Computed values

When cubic CaZn<sub>2</sub> in No. 227 is calculated with DFT-HSE06, the density of states within about 0.2 eV of the Fermi level is 0.445 states/eV per atom.

We ran ωB97X on monoclinic MgHgS<sub>2</sub> in No. 8 and found that its theoretical band gap is 7.1 eV.

When orthorhombic ZnSnO<sub>3</sub> in No. 38 is calculated with vdW-DF-cx, the mean electron effective mass is 0.24 electron masses.

We ran PET-MAD-S 1.6 (machine-learned potential) on ScAl3N4 in Amm2 (+2% biaxial strain in the (010) plane) and found that its energy relative to the unstrained cell is 10.47 meV/atom and its mean in-plane stress, positive in tension is 7.253 GPa.

When Mn3Pb in Fm-3m is calculated with DFT-r2SCAN (remark: not the ground state), the density is 8.684 g/cm³, the mean distance to the nearest neighbour is 2.848 Å, the lattice constant a is 6.577 Å and the mean distance from the Pb site to its 8 nearest neighbours is 2.848 Å.

When tetragonal Rh<sub>2</sub>ZnAl in No. 123 is calculated with DFT-r2SCAN, the resistivity times mean free path, ρλ (in the basal plane) is 11.22 10⁻¹⁶ Ω m² and the resistivity times mean free path, ρλ (along c) is 12.80 10⁻¹⁶ Ω m².

We ran DFT-PBEsol on CsLaMo2O8 in P-3m1 and found that its bulk modulus is 20 GPa.

We ran r²SCAN+D3(BJ)-ATM on tetragonal MgY<sub>2</sub>ScN in No. 123 and found that its density of states within about 0.2 eV of the Fermi level is 0.571 states/eV per atom.

When orthorhombic Ta<sub>2</sub>HfSi<sub>6</sub> in No. 21 is calculated with DFT-PBEsol, the elastic Debye temperature is 537.6 K.

When tetragonal AuAgCu<sub>2</sub> in No. 139 is calculated with DFT-PBEsol, the lowest optical phonon at the zone centre (negative if imaginary) is 98.02 cm⁻¹.

We ran DFT-PBEsol on tetragonal TaTiCrRu in No. 99 and found that its longitudinal speed of sound in a polycrystal is 5.668 km/s, its transverse speed of sound in a polycrystal is 2.924 km/s and its elastic Debye temperature is 401.2 K.

Measurements on unstrained Te (P3221) find a highest zone-centre phonon of 141 cm⁻¹ (Raman at room temperature). We ran DFT-HSE06 on trigonal Te in No. 152 ([0001] axis strained by +1%, remaining dimensions unchanged) (remark: without LO-TO splitting) and found that its highest zone-center phonon frequency is 156 cm⁻¹.

We ran DFT-PBEsol on tetragonal Rb<sub>2</sub>VF<sub>4</sub> in No. 139 and found that its net magnetic moment is 0.0 μB per atom.

When WMoO6 in R3m (at 8 GPa) is calculated with revPBE0, the lowest optical phonon at the zone centre (negative if imaginary) is -99.87 cm⁻¹.

We ran DFT-PBEsol on rhombohedral BiGaF<sub>6</sub> in No. 148 and found that its hole mass (harmonic mean over directions) is 1.982 m_e, its shear modulus (Hill average) is 19.14 GPa, its Young's modulus (Hill average) is 38.80 GPa, its elastic constant C11 is 33.84 GPa and its elastic constant C12 is -13.27 GPa.

When MoPt2-type VNi<sub>2</sub> ((001) in-plane biaxial strain of -1.6%) is calculated with DFT-HSE06, the lowest optical phonon at the zone centre (negative if imaginary) is 195.0 cm⁻¹.